First-principles data

MgHf2Ni9 (R-3m) by r²SCAN → max. atomic moment 0.26 μ_B, net magnetization 0.10 T, magnitude of the spin polarization at the Fermi level 74 %, lowest energy among non-FM spin configurations, referenced to FM 6 meV per magnetic atom
Ti2VC2 (C2/m) by r²SCAN → max. atomic moment 0.58 μ_B, net magnetization 0.00 T, magnitude of the spin polarization at the Fermi level 0.00 %, lowest energy among non-FM spin configurations, referenced to FM -23 meV per magnetic atom
V2Ga4O9 (P-3c1) by HSE06 → max. atomic moment 1.53 μ_B, net magnetization 0.00 T, lowest energy among non-FM spin configurations, referenced to FM -3 meV per magnetic atom
Cr6O11 (P-1) by r²SCAN+U → max. atomic moment 2.17 μ_B, net magnetization 1.00 T, magnitude of the spin polarization at the Fermi level 100 %, lowest energy among non-FM spin configurations, referenced to FM 21 meV per magnetic atom
CoSc2GeSi (C2/m) by r²SCAN (remark: the magnetic order is undecided) → max. atomic moment 0.74 μ_B, net magnetization 0.00 T, magnitude of the spin polarization at the Fermi level 0.00 %, lowest energy among non-FM spin configurations, referenced to FM -1 meV per magnetic atom
GdTe3 (Cmcm) by r²SCAN → max. atomic moment 7.07 μ_B, net magnetization 0.00 T, magnitude of the spin polarization at the Fermi level 0.00 %
ZnFeRhO4 (Imma) by r²SCAN+U → max. atomic moment 4.00 μ_B, net magnetization 0.00 T, lowest energy among non-FM spin configurations, referenced to FM -6 meV per magnetic atom
K3CrO8 (I-42m) by r²SCAN (remark: the magnetic order is undecided) → max. atomic moment 1.05 μ_B, net magnetization 0.07 T, lowest energy among non-FM spin configurations, referenced to FM 0.0 meV per magnetic atom
Cu3PbO6 (Cmmm) by r²SCAN → max. atomic moment 0.81 μ_B, net magnetization 0.00 T, magnitude of the spin polarization at the Fermi level 0.00 %, lowest energy among non-FM spin configurations, referenced to FM -28 meV per magnetic atom
CeNi2Si2 (I4/mmm) by r²SCAN → max. atomic moment 0.51 μ_B, net magnetization 0.08 T, magnitude of the spin polarization at the Fermi level 6 %, lowest energy among non-FM spin configurations, referenced to FM 4 meV per magnetic atom
Yb5Si3 (I4/mcm) by r²SCAN (remark: the magnetic order is undecided) → max. atomic moment 0.18 μ_B, net magnetization 0.03 T, magnitude of the spin polarization at the Fermi level 82 %, lowest energy among non-FM spin configurations, referenced to FM 1 meV per magnetic atom
Sr3Rh2O7 (Ccce) by r²SCAN (remark: the magnetic order is undecided) → max. atomic moment 0.52 μ_B, net magnetization 0.15 T, magnitude of the spin polarization at the Fermi level 100 %, lowest energy among non-FM spin configurations, referenced to FM 0.0 meV per magnetic atom
Co2P2O7 (P21/c) by HSE06 → max. atomic moment 2.62 μ_B, net magnetization 0.00 T, lowest energy among non-FM spin configurations, referenced to FM -3 meV per magnetic atom
Ir7Cr (Fm-3m) by r²SCAN → max. atomic moment 2.61 μ_B, net magnetization 0.20 T, magnitude of the spin polarization at the Fermi level 19 %, lowest energy among non-FM spin configurations, referenced to FM 37 meV per magnetic atom
Fe3Se4 (C2/m) by r²SCAN → max. atomic moment 3.27 μ_B, net magnetization 0.00 T, magnitude of the spin polarization at the Fermi level 0.00 %, lowest energy among non-FM spin configurations, referenced to FM -162 meV per magnetic atom [experimental value: ordered moment 2.89 μB (for Fe, on one of the two iron sites, at 4.2 K, by neutron diffraction), saturation magnetisation 0.101 T (monoclinic, NiAs type with ordered vacancies, single crystal, 90 K, torque)]
Mg8Cu15GeO32 (C2/m) by r²SCAN+U (remark: the magnetic order is undecided) → max. atomic moment 0.27 μ_B, net magnetization 0.02 T, magnitude of the spin polarization at the Fermi level 87 %, lowest energy among non-FM spin configurations, referenced to FM -0.4 meV per magnetic atom